compound & symmetry & system & functional & result & experiment \\
\hline
tetragonal RuIn$_{3}$ & P4$_{2}$/mnm, no. 136 & r2SCAN-optimized structure & DD-RSH-CAM with spin-orbit coupling & calculated least direct gap 0.91 eV & - \\
orthorhombic BiO(IO$_{3}$) (bismuthyl iodate) & Pca2$_{1}$, no. 29 & - & PBE+D3 & volume 15.0 Å³/atom & volume 14.96 Å³/atom (296 K, diffraction) \\
tetragonal Be$_{4}$B (tetraberyllium boride) & P4/nmm, no. 129 & - & GGA-PBE & lattice constant a 3.349 Å; lattice constant c 7.000 Å & a = 3.365, c = 7.05 Å (tetragonal) \\
pyrite-type manganese diselenide & Pa$\bar{3}$, no. 205 & - & revTPSS & spin moment of Mn 4.08 μB & ordered moment 5 μB (cubic, for Mn, 4.2 K) \\
hcp cobalt metal & P6$_{3}$/mmc, no. 194 & - & GGA-PBE & spin moment of Co 1.69 μB & ordered moment 1.71 μB (powder, for Co) \\
orthorhombic Ba$_{2}$HgS$_{5}$ & Pnma, no. 62 & - & HSE06, corrected for spin-orbit coupling & calculated band gap 2.71 eV & - \\
pyrochlore Y2Ti2O7 & Fd-3m & - & vdW-DF2 & bulk modulus 175 GPa & bulk modulus 170.7 GPa (single crystal, resonant ultrasound spectroscopy) \\
C15 NbCo$_{2}$ & Fd$\bar{3}$m, no. 227 & - & HSE06+D3 & volume 13.1 Å³/atom & volume 12.95 Å³/atom (diffraction) \\
413 MAX phase AlTi$_{4}$N$_{3}$ & - & - & MS2 & volume 11.2 Å³/atom & volume 11.33 Å³/atom (diffraction) \\
orthorhombic FeOCl (iron(III) oxychloride) & Pmmn, no. 59 & - & r²SCAN & formation energy -1.43 eV/atom & formation enthalpy -99.1 kcal/mol (298 K) \\
perovskite potassium trifluoromagnesate & Pm$\bar{3}$m, no. 221 & - & GGA-PBE & isotropic shear modulus 42.7 GPa; isotropic Young's modulus 105 GPa; isotropic Poisson's ratio 0.235; elastic constant C11 121 GPa; elastic constant C12 38.7 GPa; elastic constant C13 38.7 GPa & shear modulus 47 GPa (cubic perovskite), Poisson's ratio 0.234 (cubic perovskite, 298 K, Hill average of single-crystal elastic constants, ultrasonic pulse), C11 138.5 GPa (298 K, ultrasonic pulse superposition), C12 43.6 GPa \\
B2 PdAl & Pm$\bar{3}$m, no. 221 & - & BEEF-vdW & lattice constant a 3.088 Å & a = 3.05 Å (CsCl type) \\